DFT results

* Y₂AsP in #123: DFT (r2SCAN) volume 23.8 Å3/atom
* Pb₃SbBr₃ in #11: r2SCAN+rVV10 volume 34.9 Å3/atom
* LaMgNiSi2 in I-4m2: DFT (r2SCAN) volume 18.4 Å3/atom
* LaYAgSn in #216: DFT (r2SCAN) volume 27.4 Å3/atom
* Na₂Cu₃(SeO₃)₄·4H₂O in #14: DFT (r2SCAN) volume 11.1 Å3/atom; vs expt.: volume = 11.22 Å³/atom (296 K, diffraction)
* HfZrFeCu in #216: DFT (r2SCAN) volume 16.6 Å3/atom
* V₆Si₅ in #72: DFT (r2SCAN) volume 12.9 Å3/atom; vs expt.: volume = 13.22 Å³/atom (diffraction)
* La₆CoIr₂Au in #146: DFT (r2SCAN) volume 30.4 Å3/atom